DFT results

r2SCAN run on BaY2S2 in I4/mmm finished: formation energy per atom = -1.54 eV per atom
rev-vdW-DF2 run on Te3Se4 in C2/m, pressurized to 6 GPa finished: cell volume per atom = 23.5 A^3/atom
PET-MAD-S 1.6 (machine-learned potential) run on SrAu2GeO4 in I222, -3% axial strain in the [010] direction finished: strain-induced change in total energy = 5.570 meV atom⁻¹, applied uniaxial stress (σ > 0 for tension) = -3.549 GPa
LDA run on Zn6SSe2Te3 in Amm2 (remark: doubtful: it includes the strain energy of another functional's geometry) finished: formation energy per atom = -0.54 eV per atom
r2SCAN run on PbCd4Se5 in Imm2, -4.5% [001] uniaxial strain, lateral dimensions fixed (remark: doubtful) finished: harmonic average of the effective mass of holes over crystal directions = 3.893 m0
r2SCAN run on MnIr2Al3 in P4/mmm (remark: doubtful) finished: cell volume per atom = 13.5 A^3/atom
PBEsol run on CrN in I4/mmm, -1% equibiaxial strain in (110) finished: cell volume per atom = 8.3 A^3/atom [experiment: unstrained CrN (Fm-3m): volume 8.92 Å³/atom (diffraction)]
PBEsol run on Sr2PdAg in Fm-3m finished: cell volume per atom = 26.3 A^3/atom